DFT results

r²SCAN gives tetragonal CrF6K2Mg [I4/mmm] a total magnetic moment per atom of 0.40 μB per atom.
PBEsol+D3 gives trigonal Cd6S5Se [P31m] a calculated energy band gap of 1.24 eV.
PBE predicts that RuCo2NiSi8 [Pmmm] has a D(E) averaged from about 0.4 eV below to about 0.4 eV above EF of 0.334 states/eV per atom.
LDA predicts that KLi4TaO5 [P-1] (remark: doubtful) has a me* of 3.89 m0.
PBEsol predicts that a neutral P vacancy in GaP [R-3m] (under +0.75% of biaxial strain in the (0001) plane, 28-atom cell, Ga-rich) has a formation enthalpy of 2.08 eV.
MACE-MPA-0 (machine-learned potential) predicts that orthorhombic CLi2Sr2Te [Pmn21] (remark: doubtful: it relaxed to a cell whose proportions differ from the given one's by over 8%; without LO-TO splitting) has a highest phonon wavenumber at q = 0 (without LO–TO splitting) of 500 cm⁻¹.
TPSS predicts that germanium on the aluminum site (Ge(Al)) in tetragonal AlNaSi [P4/nmm] (on 1 of 8 sublattice sites) (remark: doubtful: it includes the strain energy of another functional's geometry) has a ΔE_sub of 0.59 eV.
PBE gives Pd substituting for Pt in SrPt2 [Fd-3m] (1 in 16) a cell parameter a of 7.883 angstrom, an average distance from the impurity site to the 6 nearest atoms of 2.801 angstrom and a ΔV_atom/V_atom of 0.112 %.
r²SCAN gives the (100) orthorhombic GeSi3 surface [Pmn21] (5.9 Å slab, dangling bonds saturated with H) a centre-to-centre vertical distance between the film's highest and lowest atoms other than hydrogen of 3.850 angstrom and a minimum pair distance r_min (H atoms omitted) of 2.340 angstrom.
SevenNet-l3i5 (machine-learned potential) gives the (110) tetragonal CuRu2Ti surface [P4/mmm] (8.7 Å thin film) an E_surf of 2.29 J/m².
PBE+D3(BJ) gives triclinic BrRe3Se2Te2 [P-1] a harmonic average of the effective mass of holes over crystal directions of 0.467 m0.
LDA predicts that RbScO2 [R-3m] has a cell parameter a of 3.194 angstrom, a lattice parameter c of 18.80 angstrom, a crystal density of 4.871 g cm⁻³, a mean nearest-neighbour (NN) spacing of 2.290 angstrom and a min. internuclear distance of 2.129 angstrom. In experiments on it, a = 3.25, c = 19.2 Å (powder, X-ray diffraction).